Ni3P (I-4) / r2SCAN meta-GGA / bulk elastic modulus 221 GPa; vs observed: bulk modulus 195 GPa (295 K, synchrotron XRD in a diamond anvil cell with neon)
Ba2CuTeO6 (I4/mmm) / r2SCAN+U / shear modulus G 65 GPa / elastic modulus (E) 166 GPa
TiV2O7 (Pa-3) / r2SCAN meta-GGA (remark: without LO-TO splitting) / ω_max(Γ) 1049 1/cm
Y5Bi4Se (I4/m) / r2SCAN+rVV10 / smallest eigenvalue of the plasma frequency tensor 3.07 eV / plasma frequency anisotropy ωp,mid/ωp,max along the principal axes 0.97 / flat-surface solar absorptance 61 % / T_vis (daylight, 10 nm thick film) 33 % / −ε′/ε″ (633 nm) 0.00 / reflectance at 633 nm 39 %
K2C2O4 (Pbam) / DD-r2SCANH / energy by which the lowest direct gap exceeds the band gap with the DD-r2SCANH functional 0.00 eV
HoBiO3 (R3c) / r2SCAN meta-GGA / crystal density 8.95 g cm⁻³ / decomposition energy (negative if stable) 61 meV/atom
Ni2BiTe (P-6m2) / r2SCAN+rVV10, for the best-conducting or the mean polarisation (remark: above a zero of ε1 at 7.30 eV that is too damped to count) / energy of the lowest-lying plasmon mode for the most conducting or the mean polarization 17.02 eV
BiCdO2Br (I4mm) / r2SCAN meta-GGA / electronic dielectric constant 5.27